DFT results

* RbLuS2 [R-3m]: PET-OMAD-S (machine-learned potential) formation energy -1.72 eV/atom
* CdSSeZn [R3m]: GGA-PBEsol formation energy -0.65 eV/atom
* BeSeTeZn [R3m]: GGA-PBEsol formation energy -0.53 eV/atom
* cesium silver bismuth chloride double perovskite: GGA-PBEsol formation energy -1.39 eV/atom
* MoTa [Pm-3m]: r²SCAN formation energy -0.20 eV/atom
* NiRhAl2 [P4/mmm]: revPBE formation energy -0.86 eV/atom
* AlB2-type hafnium diboride [P6/mmm]: GGA-PBE formation energy -1.05 eV/atom [experiment: formation enthalpy = -1.135 eV/atom (298 K, fluorine bomb calorimetry)]
* CuIn2Rh [P4/mmm]: PET-OMat-S (machine-learned potential) formation energy -0.14 eV/atom
* pyrite iron(II) disulfide: GGA-PBEsol formation energy -0.71 eV/atom [experiment: formation enthalpy = -178.2 kJ/mol (pyrite, 298 K)]
* CdGeLu [P63mc]: GGA-PBEsol formation energy -0.40 eV/atom
* LiInSe2 (lithium indium selenide) [R-3m]: DFT-LDA (remark: doubtful: it includes the strain energy of another functional's geometry) formation energy -0.82 eV/atom
* AlGaP2 [P3m1]: r²SCAN formation energy -0.62 eV/atom
* Cd2MgS3 [P3m1]: GGA-PBEsol formation energy -0.88 eV/atom
* In3AlP4 [P-4m2]: PET-OMAD-S (machine-learned potential) formation energy -0.28 eV/atom
* antiperovskite Sc3AlC [Pm-3m]: r²SCAN formation energy -0.74 eV/atom
* Pd2In3 [P-3m1]: MACE-MPA-0 (machine-learned potential) formation energy -0.48 eV/atom [experiment: formation enthalpy = -285 kJ/mol (at 300 K, by direct drop calorimetry)]